Computed values

| Compound | Symmetry | Case | measured | Theory | Remark | Result |
|---|---|---|---|---|---|---|
| F6LuNa3 | R3, rhombohedral | - | - | PBEsol | - | theoretical smallest direct gap 5.711 eV |
| Pt2SrTi2 | I4/mmm, tetragonal | constrained to the SrZr2Pt2 lattice | - | PBEsol | - | resistivity times mean free path, ρλ (along c) 28.43 10⁻¹⁶ Ω m² |
| FeRu3Al4 | P4/mmm | on the lattice of FeNi3Al4 | - | r2SCAN | - | density of states within about 0.2 eV of the Fermi level 0.668 states/eV per atom; spin polarisation near the Fermi level -19.97 %; largest spin moment on one atom 1.260 μB |
| BAl4Sb5 | I-4 | - | - | MACE-MPA-0 (machine-learned potential) | - | bulk modulus 58 GPa |
| CdHg2MgSe4 | I-42m, tetragonal | - | - | LDA | - | formation energy -0.6 eV per atom |
| Ga6InP7 | R3m, rhombohedral | (0001)-plane biaxial strain: +1% | - | DSH+SOC | - | theoretical band gap 2.0 eV |
| AgNiP | F-43m | - | - | WC | - | volume 15 Å³ per atom |
| Al5Ti2 | C2/m, monoclinic | - | - | EAM (force field) | doubtful: it relaxed to a cell whose proportions differ from the given one's by over 8% | volume 17 Å³ per atom |
| GeNi2Ru2Si | P4mm, tetragonal | - | - | r2SCAN | - | volume 13 Å³ per atom |
| HNaSe | P21/m, monoclinic | - | - | HSE06 | - | volume 20 Å³ per atom |
| LuMoN3 | Ama2, orthorhombic | - | - | PBEsol | - | hole mass (harmonic mean over directions) 0.774 m_e; shear modulus (Hill average) 65.18 GPa; Young's modulus (Hill average) 169.2 GPa; Poisson's ratio (Hill average) 0.298; longitudinal speed of sound in a polycrystal 5.479 km/s |
| GeS | R-3m, rhombohedral | - | GeS (orthorhombic layered, Pnma): band gap = 1.69 eV (80 K, optical absorption) | HSE06 | - | theoretical band gap 0.4 eV |
| HgMgTe2 | P3m1, trigonal | - | - | r2SCAN | - | formation energy -0.6 eV per atom |
| BaSrCu2S2F2 | P4mm | - | - | PET-MAD-S 1.6 (machine-learned potential) | - | volume 18 Å³ per atom |
| MgMnPt2 | Cmmm | - | - | r2SCAN+rVV10 | - | magnetic moment 1.1 μB per atom |
| Cd3MgTe4 | R3m, rhombohedral | - | - | PBEsol | - | formation energy -0.5 eV per atom |